First-principles data

| compound | space group | expt. | theory | V/N [Å³/atom] |
|---|---|---|---|---|
| FePd₂ | I4/mmm, tetragonal | - | r²SCAN | 14.2 |
| Fe₂NiSi₃ | P2₁2₁2₁, orthorhombic | - | r²SCAN | 10.9 |
| Zr₂Si₂SbSe | P4/nmm, tetragonal | - | r²SCAN | 19.4 |
| Ti6C5N2 | P-3m1 | - | r2SCAN+rVV10 | 10.0 |
| ordered In₀.₅Ga₀.₅Te | Pbca, orthorhombic | - | r²SCAN | 34.7 |
| Na3AuGa4Si8O24 | P2 | - | r²SCAN | 10.6 |
| BaCeTiN3 | P21/c | - | r2SCANh | 17.4 |
| RuZn₂H₆ | Fm3̄m, cubic | - | r²SCAN | 7.5 |
| PbBiVO5 | C2/m | - | r²SCAN | 15.2 |
| Ti₆ZnAl | P6̄m2, hexagonal | - | r²SCAN | 16.5 |
| CsBa₇Zr₈O₂₄ | Pm3̄m, cubic | - | r²SCAN | 15.0 |
| Zr25Te48 | P2/m | - | r²SCAN | 31.9 |
| Rb₂Tl₂Hf₅O₁₂ | P3̄, trigonal | - | r2SCAN+rVV10 | 15.8 |
| Sc₄Nb₄F₂₇ | P1̄, triclinic | - | r²SCAN | 14.0 |
| kilchoanite (tricalcium disilicate) | - | volume 13.29 Å³/atom (diffraction) | r²SCAN | 13.3 |
| ScAlSe₃ | Pnma, orthorhombic | - | r²SCAN | 26.3 |